At the PBEsol+U level, monoclinic HgMnI2 (C2/m) shows a highest spin moment of any atom of 4.718 μB.
According to PBEsol, CrAs2 (Pnn2) has a highest spin moment of any atom of 2.062 μB.
According to HSE06, BaMoAsO6 (P312) has a highest spin moment of any atom of 0.828 μB.
At the HSE06 level, orthorhombic GaMnAg2Se4 (Ama2) shows a highest spin moment of any atom of 4.394 μB.
At the r²SCAN+rVV10 level, monoclinic CuFeCa2O4 (C2/m) (4.5 GPa) shows a highest spin moment of any atom of 3.127 μB.
At the HSE06 level, rhombohedral RuY6O12 (R-3) shows a highest spin moment of any atom of 1.483 μB.
At the PBEsol+SOC level, B19 AuTi (remark: doubtful: the result may owe much to the strain of another method's geometry) shows a highest spin moment of any atom of 0.660 μB. Experimentally, it has an ordered moment of 0.15 μB (for Ti, at 2 K, by neutron diffraction, on a polycrystal).
At the TPSSh level, rhombohedral MnCaCl6 (R-3) shows a highest spin moment of any atom of 3.036 μB.
According to HSE06, tetragonal Am2O2BrCl (P4mm) has a highest spin moment of any atom of 5.974 μB.
At the HSE06 level, tetragonal RuPrBa2O6 (P4/mmm) (+3% uniaxial deformation along [100]) shows a highest spin moment of any atom of 1.506 μB. Measurements on unstrained RuPrBa2O6 (P21/c) find an ordered moment of 2.2 μB (powder, for Pr, 7 K, neutron diffraction).
According to r²SCAN, BiCrF6 (R-3) (remark: doubtful: it relaxed to a cell whose proportions differ from the given one's by over 8%) has a highest spin moment of any atom of 2.849 μB.
According to mBJ, orthorhombic MoCuO4 (Cmcm) (+2.4% uniaxial deformation along [100]) has a highest spin moment of any atom of 0.823 μB.
According to PBEsol, trigonal Pu2O2S (P-3m1) (+1.6% uniaxial deformation along [0001]) has a highest spin moment of any atom of 4.201 μB, a strain energy per atom of 1.898 meV/atom and a uniaxial stress (+ tensile, − compressive) of 2.309 GPa.
According to HSEsol, orthorhombic VZr2HfS8 (C222) has a highest spin moment of any atom of 1.278 μB.
According to WC, rhombohedral Zn2CoMgO6 (R3) (5 GPa) has a highest spin moment of any atom of 1.135 μB.
At the HSE06 level, Cr2OSBr2 (Pmmn) shows a highest spin moment of any atom of 3.061 μB.
According to HSE06, orthorhombic VLuPO (Pmma) (biaxially strained by +2% in the (100) plane) has a highest spin moment of any atom of 2.177 μB, a strain energy per atom of 10.38 meV/atom and a mean in-plane stress (negative in compression) of 4.655 GPa.
According to MS2, SrCaFeN2 (C2/m) (-2.25% uniaxial strain along [100], other dimensions held) has a highest spin moment of any atom of 2.642 μB.
At the r²SCANh level, monoclinic MnLi2Br5 (Cm) shows a highest spin moment of any atom of 3.921 μB.
According to HSE06, tetragonal MoK2OCl5 (I4mm) has a highest spin moment of any atom of 0.899 μB.
At the HSE06 level, Cs2RbRuF6 (I4/m) shows a highest spin moment of any atom of 0.885 μB.
At the PBEsol level, IrF4 (Fdd2) (at 5 GPa) (remark: doubtful: differences from other cells or methods may come from unequal k-meshes, smearings or other settings) shows a highest spin moment of any atom of 0.439 μB.
According to HSE06, triclinic V9O17 (P-1) (biaxially strained by -0.75% in the (001) plane) (remark: doubtful: the cells may differ in a second way, such as a distortion that only some of them made, so their differences needn't come from the stated change) has a highest spin moment of any atom of 1.367 μB.
According to r²SCAN, rhombohedral ZrMnO3 (R3c) (biaxially strained by +1.5% in the (0001) plane) has a highest spin moment of any atom of 4.484 μB, a strain energy per atom of 4.988 meV/atom and a mean in-plane stress (negative in compression) of 4.504 GPa.
According to HLE17, trigonal MnBa2O3 (P-3m1) (4 GPa) has a highest spin moment of any atom of 4.626 μB.
According to AK13, rhombohedral Ni5Ba6O15 (R32) has a highest spin moment of any atom of 1.608 μB.
According to r²SCAN, monoclinic OsSe2Br12 (C2/m) has a highest spin moment of any atom of 1.338 μB.
At the PBEsol+SOC level, CuOF (Pna21) shows a highest spin moment of any atom of 0.110 μB and a largest orbital moment magnitude on any atom of 0.008 μB.
At the LDA+U level, monoclinic C14H24CoN2O15As4 (C2/c) (keeping the C14H24CoN2O15P4 lattice) shows a highest spin moment of any atom of 2.681 μB.
At the r²SCAN level, cubic CdNi2Sc (Fm-3m) (keeping the ScPd2Cd lattice) shows a highest spin moment of any atom of 0.440 μB.
At the HSE06 level, rhombohedral IrLa6O12 (R-3) (biaxially strained by +2% in the (0001) plane) (remark: doubtful: the run may have ended in a false, metastable or unconverged electronic or spin state) shows a highest spin moment of any atom of 0.627 μB and a median optical transition energy E_med of 6.367 eV.
According to HISS, trigonal V2TiHf2Se10 (P-3m1) has a highest spin moment of any atom of 1.937 μB.